Computed values

Calculations on a sheet of In2PBr (Pmn21) (1 layer) with HSE06@PBE yield an ionization potential (IP) of 5.78 eV.
Calculations on the (001) surface plane of GeSiN2O (P21, no. 4) (14.4 Å film) with HSE06@PBE yield a calculated smallest valence-to-conduction band gap at the same k-point of 4.489 eV.
With PBEsol, we obtain for mercury at the boron position in boron thiophosphate (BPS4) (I-4, no. 82) (1 in 5) an energy of substitution of 2.25 eV.
Calculations on a (11-20) film of titanium monosulfide (TiS) (about 8 Å thick) with r²SCAN yield an E_vac − EF of 3.66 eV.
With LDA, we obtain for a sheet of ZrAsBr (P3m1, no. 156) (1 layer) (remark: doubtful) a harmonic mean of the directional hole effective masses of 0.685 m_e.
Calculations on gallium arsenide (GaAs) with LDA yield a shear modulus (VRH average) of 45.60 GPa, a Hill-averaged Young's modulus of 113.7 GPa, an elastic tensor component C11 of 116.7 GPa, an elastic tensor component C12 of 53.51 GPa, an elastic tensor component C44 of 58.33 GPa and a VRH Poisson's ratio of 0.246. Experimentally, it has a shear modulus of 46.6 GPa, a Young's modulus of 116 GPa, a C11 of 118.8 GPa (single crystal, 298 K, adiabatic), a C12 of 53.72 GPa (zincblende, single crystal, 298 K, adiabatic), a C44 of 59.4 GPa (zincblende, single crystal, pure) and a Poisson's ratio of 0.24.
With PBEsol, we obtain for Ag2NiSn (P4/nmm, no. 129) a mean atomic volume of 16.1 Å3/atom.
With r²SCAN, we obtain for the neutral oxygen interstitial in cubic tantalum carbide (32-atom cell, Ta-rich) (remark: doubtful) a defect formation energy of 2.19 eV.
With PBE+D3(BJ), we obtain for a sheet of portlandite CaH2O2 (2 layers) an E_vac − E_CBM of 1.17 eV.
Calculations on a neutral missing niobium atom in A15 Nb3Si (Pm-3n, no. 223) (32-atom cell) with PBEsol (remark: doubtful) yield a density of states within about 0.4 eV of the Fermi energy of 0.930 states/eV per atom.
With PBE+rVV10L, we obtain for MgZr2O5 (Cmcm, no. 63) a calculated energy band gap of 4.41 eV.
With r²SCAN, we obtain for Sc2AlInN4 (Pmmm, no. 47) a mean atomic volume of 11.0 Å3/atom.
Calculations on phosphorus at the oxygen position in CsAgO (I4/mmm, no. 139) (1 in 12) with MACE-MPA-0 (machine-learned potential) yield an energy of substitution of 2.41 eV.
Calculations on the (110) surface plane of HfPtSi (Pnma, no. 62) (10.0 Å film) with MACE-MPA-0 (machine-learned potential) yield an E_surf of 2.00 J/m^2.
Calculations on the (010) surface plane of ZrTi3O8 (Cmmm, no. 65) (9.8 Å film) with PBE yield an ionization potential (IP) of 6.95 eV.
With PET-OMAD-S+D3(BJ) (machine-learned potential), we obtain for Bi2Sb2STeSe4 (Pm) an E_f of -0.31 eV atom⁻¹.